Computed values

At the r2SCAN+U level, Li6NiFe(CO3)2(PO4)2 [Pm] shows a volume of 10 Å³ per atom. According to DFT-r2SCAN, CaAg2Sb2 [Cmcm] has a volume of 24 Å³ per atom. At the r2SCAN+U level, TlMnO3 [C2/c] shows a volume of 12 Å³ per atom. According to DFT-r2SCAN, Y2Pd5Cu5 [Pmmm] has a volume of 16 Å³ per atom. At the DFT-r2SCAN level, La2CoGe [P2_1/m] shows a volume of 26 Å³ per atom. According to r2SCAN+U, Mo4O11 [Cc] has a volume of 15 Å³ per atom. As measured, Mo4O11 (Pna21) has a volume of 15.03 Å³/atom (diffraction). At the DFT-r2SCAN level, Nb12Pd3In [Pmmm] shows a volume of 18 Å³ per atom. According to DFT-r2SCAN, BaPd2In4 [Pnma] has a volume of 25 Å³ per atom. According to DFT-r2SCAN, Y6CSe3S2 [C2/m] has a volume of 22 Å³ per atom. At the r2SCAN+rVV10 level, Cs3KH4 [Cmmm] shows a volume of 29 Å³ per atom. At the DFT-r2SCAN level, LaAuAs [Cm] shows a volume of 24 Å³ per atom. According to r2SCAN+rVV10, RbK3In2Cl6 [C2/m] has a volume of 32 Å³ per atom.